Simulation summary

Q: What does SevenNet-l3i5 (machine-learned potential) give for TiMoN in I41md (-1.6% isotropic strain within the (001) plane)?
A: The volume is 12 Å³/atom.

Q: What does DFT (LDA) give for SnGe3 in P3m1 (+0.5% isotropic strain within the (11-20) plane)?
A: The volume is 25 Å³/atom.

Q: What does MACE-MPA-0 (machine-learned potential) give for Pd3Co3Si2Ge in Pm?
A: The shear modulus (Hill average) is 60.18 GPa, the Young's modulus (Hill average) is 162.5 GPa, the Poisson's ratio (Hill average) is 0.350, the longitudinal speed of sound in a polycrystal is 5.449 km/s, the transverse speed of sound in a polycrystal is 2.616 km/s and the elastic Debye temperature is 371.4 K.

Q: What does DFT-r2SCAN give for Pt3CoGeSi3 in Pm (-0.5% isotropic strain within the (001) plane)?
A: The lattice constant a is 5.436 Å, the lattice constant b is 3.523 Å, the lattice constant c is 6.014 Å, the density is 11.55 g/cm³, the mean distance to the nearest neighbour is 2.362 Å and the shortest distance from Si to its first shell of neighbours is 2.314 Å.

Q: What does DFT-PBEsol give for CdZnSeTe in R3m?
A: The density of states within about 0.2 eV of the Fermi level is 0.330 states/eV per atom and the mean Fermi velocity is 5.357 10⁵ m/s.

Q: What does DFT (LDA) give for η2-AlCu (+1.5% [001] uniaxial strain)?
A: The density of states within about 0.2 eV of the Fermi level is 0.202 states/eV per atom, the energy relative to the unstrained cell is 1.431 meV/atom and the uniaxial stress, positive in tension is 2.475 GPa.

Q: What does WC give for CuInW2O8 in C2/c (+1.2% isotropic strain within the (100) plane)?
A: The calculated band gap is 0.7 eV.

Q: What does DFT (LDA) give for Fe3Se4 in C2/m (no spin)?
A: The volume is 15 Å³/atom.
As measured, Fe3Se4 (C2/m) has a volume of 17.70 Å³/atom (diffraction).